Computed values

r2SCAN+rVV10 predicts that thallium magnesium chloride (P6_3/mmc) (remark: without LO-TO splitting) has a highest optical phonon frequency at Γ of 369 1/cm.
HSE06 hybrid DFT gives PbBiHg2F7 (P1) (remark: without LO-TO splitting) a highest optical phonon frequency at Γ of 441 1/cm.
r2SCAN+rVV10 predicts that SbO(PO4) (C2/c) (remark: without LO-TO splitting) has a highest optical phonon frequency at Γ of 1121 1/cm.
HSE06 hybrid DFT gives Bi(HF2)3 (Pm-3) (remark: without LO-TO splitting) a highest optical phonon frequency at Γ of 1399 1/cm.
r2SCAN+rVV10 gives Sn6TaOF15 (Cc) (remark: without LO-TO splitting) a highest optical phonon frequency at Γ of 857 1/cm.
DFT (PBEsol) gives LiAlF4 (P21/c) (remark: without LO-TO splitting) a highest optical phonon frequency at Γ of 700 1/cm.
DFT (PBEsol) predicts that CaPb2F6 (calcium lead fluoride) (Immm) (remark: without LO-TO splitting) has a highest optical phonon frequency at Γ of 333 1/cm.
r2SCAN meta-GGA predicts that Pb(HCO2)(OH) (P-1) (remark: without LO-TO splitting) has a highest optical phonon frequency at Γ of 3732 1/cm.
r2SCAN+rVV10 gives Pd2TeCl2 (Ibam) (remark: without LO-TO splitting) a highest optical phonon frequency at Γ of 316 1/cm.
r2SCAN+rVV10 predicts that hafnium disulfide (Pnma) (remark: without LO-TO splitting) has a highest optical phonon frequency at Γ of 406 1/cm. Experiment gives HfS2 (1T, P-3m1) a highest zone-centre phonon of 340.2 cm⁻¹ (300 K, Raman scattering).
r2SCAN meta-GGA gives potassium plumbate (Cmc2_1) (remark: without LO-TO splitting) a highest optical phonon frequency at Γ of 595 1/cm.
r2SCAN+rVV10 gives Na2PtC2 (sodium platinum carbide) (P-3m1) (remark: without LO-TO splitting) a highest optical phonon frequency at Γ of 1858 1/cm. Experiment gives it a highest zone-centre phonon of 1845 cm⁻¹ (powder, Raman).